compound  space group  case  theory  result  observed
HfWO4  C2/m  -  r2SCAN  mean atomic volume 11.5 Å^3/atom  -
STeV  C2/m  spin-paired calculation  r²SCAN+rVV10  ΔEf -0.77 eV/atom  -
CdHg2MgTe4  I-42m  -  r²SCAN+rVV10  ΔEf -0.46 eV/atom  -
Fe2O5Sr3  Immm  -  r2SCAN  calculated band gap 0.82 eV  -
K2MgH4  I4/mmm  -  derived from the RPA on formation and cohesion (on r²SCAN's orbitals)  RPA formation energy per H atom -0.627 eV  -
O8SnTi3  P2  -  a photovoltaic cell's simulation (drift-diffusion, with HSE06's gap and AMSET on r²SCAN+U's bands)  solar cell efficiency 0 %  -
rock-salt BaS  Fm-3m  -  r2SCAN  theoretical density 4.24 g/cm^3; decomposition energy ΔEd (compound minus competing phases) -330 meV atom⁻¹; crystal binding energy relative to isolated atoms 4.92 eV/atom  density = 4.3 g/cm³ (cubic, 293 K), cohesive energy = 4.7 eV per atom (from formation heats)
strontium hafnate  R-3c  -  r²SCAN0  calculated minimum vertical gap between the valence and conduction bands 6.96 eV; calculated Eg^SOC 6.87 eV; theoretical density 7.70 g/cm^3; decomposition energy ΔEd (compound minus competing phases) -45 meV atom⁻¹  SrHfO3 (Pnma): band gap = 6.1 eV (film, spectroscopic ellipsometry); SrHfO3 (cubic perovskite, Pm-3m): band gap = 6.1 eV; SrHfO3 (orthorhombic perovskite, Pnma): density = 7.6 g/cm³